DFT-PBEsol predicts that SnSrTi2O6 (Amm2) has an average volume per atom of 12.1 Å³/atom. PET-OMat-S (machine-learned potential) gives orthorhombic N2TaTi (Imm2) an average volume per atom of 10.4 Å³/atom. DFT-PBE predicts that trigonal Cu6Se5Te (P3m1) (+2% biaxial strain in the (0001) plane) has an average volume per atom of 21.7 Å³/atom. MACE-MPA-0 (machine-learned potential) predicts that α-LiNOSi has an average volume per atom of 10.1 Å³/atom. DFT-PBE predicts that rhombohedral cesium germanium chloride (+0.75% biaxial strain in the (0001) plane) has an average volume per atom of 33.9 Å³/atom. rev-vdW-DF2 gives tetragonal Br2CdCl4Cs2Sn (I4/mmm) an average volume per atom of 34.0 Å³/atom. PBEsol+D3(BJ) gives orthorhombic AlGa3N2P2 (Cmm2) (+1.2% biaxial strain in the (001) plane) an average volume per atom of 15.3 Å³/atom. DFT-PBEsol predicts that In3AlN4 (Pm) (+1.5% biaxial strain in the (100) plane) has an average volume per atom of 14.3 Å³/atom. DFT-PBEsol gives rhombohedral As7Ga3In4 (R3m) an average volume per atom of 25.8 Å³/atom. DFT-PBEsol gives trigonal GeSSr3 (P3m1) an average volume per atom of 33.9 Å³/atom. DFT-PBE gives LuCo4B (P6/mmm) an average volume per atom of 12.0 Å³/atom. DFT-PBE gives Hf2ZrCN2 (C2/m) (Immm order) an average volume per atom of 12.1 Å³/atom. DFT-PBEsol predicts that orthorhombic C2SiTa (Pmm2) has an average volume per atom of 11.4 Å³/atom. DFT-PBE predicts that orthorhombic InSb (indium antimonide) (Pmmn) has an average volume per atom of 28.2 Å³/atom. As measured, InSb (F-43m) has a volume of 33.98 Å³/atom (diffraction). TPSS predicts that trigonal CrMoN2 (P3m1) (-1% uniaxial strain along [1-100]) has an average volume per atom of 9.1 Å³/atom. rev-vdW-DF2 predicts that Mn2P2S3Se3 (R3) (+1% biaxial strain in the (0001) plane) has an average volume per atom of 21.7 Å³/atom. DFT-PBEsol predicts that rhombohedral Pb4SSe3 (R-3m) (-1% uniaxial strain along [11-20]) has an average volume per atom of 27.6 Å³/atom. PBEsol+D3(BJ) predicts that chloromagnesite (magnesium chloride) (+1% biaxial strain in the (0001) plane) has an average volume per atom of 21.1 Å³/atom. In experiments on unstrained MgCl2 (R-3m), the volume is 21.88 Å³/atom (diffraction). SevenNet-l3i5 (machine-learned potential) predicts that ZnMn2Se4 (Fd-3m) has an average volume per atom of 21.9 Å³/atom. DFT-PBEsol predicts that Cu2ZnSnO4 (P-3m1) (-2.4% biaxial strain in the (0001) plane) has an average volume per atom of 12.7 Å³/atom. DFT-PBE gives tetragonal IrPt (P4/mmm) an average volume per atom of 15.0 Å³/atom. EAM (force field) predicts that CoAl4 (I4/m) (+0.8% uniaxial strain along [001]) has an average volume per atom of 15.5 Å³/atom. DFT-PBE gives orthorhombic NbSe4V (Pmma) an average volume per atom of 37.3 Å³/atom. GFN1-xTB (tight binding) predicts that orthorhombic MoS6W (Amm2) (+3% biaxial strain in the (001) plane) (remark: doubtful: it relaxed to a cell whose proportions differ from the given one's by over 8%) has an average volume per atom of 21.9 Å³/atom.